Simulation summary

We ran PET-MAD-S 1.6 (machine-learned potential) on SbB7P8 [P-6m2] (remark: doubtful: it includes the strain energy of another functional's geometry) and found that its formation energy is 0.3 eV per atom.
We ran LDA on Ni$_2$CoSi$_6$ [Immm, no. 71] and found that its density of electronic states g(E) within roughly 0.2 eV on either side of the Fermi level is 0.153 states/eV per atom.
When ordered InGa0.5Al0.5O3 [P-6m2, No. 187] (under uniaxial strain of +1% in the [0001] direction) is calculated with PBE, the energy relative to the unstrained structure is 0.633 meV atom⁻¹ and the uniaxial normal stress (compression negative) is 2.017 GPa.
We ran HSE06 on Al$_4$PAs$_2$Sb [Cm, no. 8] and found that its calculated minimum vertical band gap is 1.678 eV.
Experimentally, VCrO4 (Cmcm) has an ordered moment of 2.1 μB (powder, for Cr, 4.2 K, low-resolution neutron diffraction). We ran LDA on VCrO$_4$ [Cmmm, no. 65] and found that its density of electronic states g(E) within roughly 0.2 eV on either side of the Fermi level is 0.417 states/eV per atom, its spin polarization near E$_F$ is 72.58 % and its maximum atom-resolved spin moment is 2.005 μ_B.
When SnO2 (P42/mnm) is measured, the shear modulus is 101.8 GPa (single crystal, average of measured elastic constants) and the Young's modulus is 262 GPa (single crystal, Voigt-Reuss-Hill average of ultrasonic elastic constants). We ran rigid-ion Morse (force field) on cassiterite (SnO$_2$) and found that its Hill shear modulus is 116.7 GPa and its polycrystalline Young's modulus (Hill) is 296.2 GPa.
When Co$_3$SeSn$_2$Te [R3m, no. 160] (under biaxial strain of -1.5% in the (10-10) plane) is calculated with PBEsol, the net magnetization is 0.1 Bohr magnetons per atom.
When Mo3ReS5Se3 [P3m1] (+1.2% uniaxial strain along [11-20]) is calculated with rev-vdW-DF2, the density of electronic states g(E) within roughly 0.4 eV on either side of the Fermi level is 0.274 states/eV per atom, the energy relative to the unstrained structure is 1.287 meV atom⁻¹ and the uniaxial normal stress (compression negative) is 1.842 GPa.